{"formula": "Mg24Zn4Ni3SnO32", "sg": "I4/mmm, no. 139", "xc": "r²SCAN+U", "modulus of rigidity [GPa]": 98, "E-modulus [GPa]": 246}
{"formula": "Cu2GeSe3", "sg": "Cc, no. 9", "measured": "band gap = 0.81 eV (300 K, optical absorption edge)", "xc": "HSE06", "calculated bandgap [eV]": 0.46}
{"formula": "BaSm2S4", "sg": "Pnma, no. 62", "xc": "r²SCAN+rVV10", "ΔEf [eV per atom]": -2.48}
{"formula": "MgAg2Au", "sg": "I4/mmm, no. 139", "case": "(111) surface plane", "xc": "r2SCAN", "specific surface energy [J/m^2]": 1.04}
{"formula": "wolframite-type ScTaO4", "sg": "P2/c, no. 13", "xc": "HSE06", "calculated minimum direct energy gap [eV]": 5.83, "bandgap calculated with spin–orbit coupling (SOC) [eV]": 5.82, "density [g/cm³]": 6.91, "energy relative to the most stable decomposition products [meV/atom]": -68}
{"formula": "MgZnO2", "sg": "I-42d, no. 122", "case": "neutral vacancy on the Zn sublattice (V_Zn)", "xc": "r²SCAN+rVV10", "change in net magnetic moment per vacancy [μ_B]": 2}
{"formula": "In8MoAs7S32", "sg": "I-4, no. 82", "xc": "r²SCAN+rVV10", "remark": "the magnetic order is undecided", "largest atom-resolved magnetic moment [μ_B]": 0.53, "net magnetization [T]": 0.01, "magnetic energy difference ΔE = E_other − EFM (lowest-energy other order) [meV per magnetic atom]": -1}
{"formula": "β-Si3N4", "sg": "P6_3/m, no. 176", "case": "Ge replacing Si (Ge_Si)", "xc": "the study of a defect in HSE06 (with r²SCAN's lattice and size correction)", "defect acceptor ionization energy EA − EV calculated with HSE06 [eV]": 4.73, "deepest defect energy level above the VBM or below the CBM, whichever is closer (DFT-HSE06) [eV]": 1.04}
{"formula": "Ta2Co21B6", "sg": "Fm-3m, no. 225", "xc": "r2SCAN", "modulus of rigidity [GPa]": 111, "E-modulus [GPa]": 288}
{"formula": "CdZn2S3", "sg": "Cmc2_1, no. 36", "xc": "r²SCAN+U, scaled to measurement", "Mn²⁺ emission energy (r2SCAN+U) [eV]": 2.31}
{"formula": "Co3Ni7", "sg": "C2/m, no. 12", "case": "(11-2) surface plane", "xc": "r2SCAN", "Ead (intact H2, r2SCAN) [eV]": -0.30}
{"formula": "Mg2SnGeP4", "sg": "I-4", "case": "Ga on Sn's site", "xc": "r²SCAN, against HSE06's band edges", "donor energy level below the bottom of the conduction band [eV]": 2.10, "acceptor ionization energy ΔEA from the valence band edge [eV]": 0.17, "deepest defect transition level, from the nearer of the VBM and CBM [eV]": 0.17}
{"formula": "Ag16OsTa15O48", "sg": "R-3, no. 148", "xc": "r2SCAN", "largest atom-resolved magnetic moment [μ_B]": 1.28, "net magnetization [T]": 0.00, "magnetic energy difference ΔE = E_other − EFM (lowest-energy other order) [meV per magnetic atom]": -6}
{"formula": "Ra8In8O19", "sg": "Cm, no. 8", "xc": "HSE06", "ΔEf [eV per atom]": -1.96}
{"formula": "Sc6MoO12", "sg": "R-3, no. 148", "xc": "r2SCAN", "density [g/cm³]": 4.31, "energy relative to the most stable decomposition products [meV/atom]": 9, "atomization energy per atom [eV per atom]": 6.86}
{"formula": "C2H4O2SeS", "sg": "Pc, no. 7", "xc": "r²SCAN+rVV10", "B0 [GPa]": 16}